Calculated properties

DFT (r2SCAN) predicts that LaAg2ZnF8 (space group P-1) has a volume of 14.2 Å³ per atom.
DFT (r2SCAN) predicts that Er2Al3Si2 (space group C2/m) has a volume of 18.5 Å³ per atom. Measurements on Er2Al3Si2 (C2/m) find a volume of 18.46 Å³/atom (diffraction).
DFT (r2SCAN) predicts that Y2ZrCo2 (space group Immm) has a volume of 20.7 Å³ per atom.
DFT (r2SCAN) gives LaMgAl (space group P-62m) a volume of 26.9 Å³ per atom.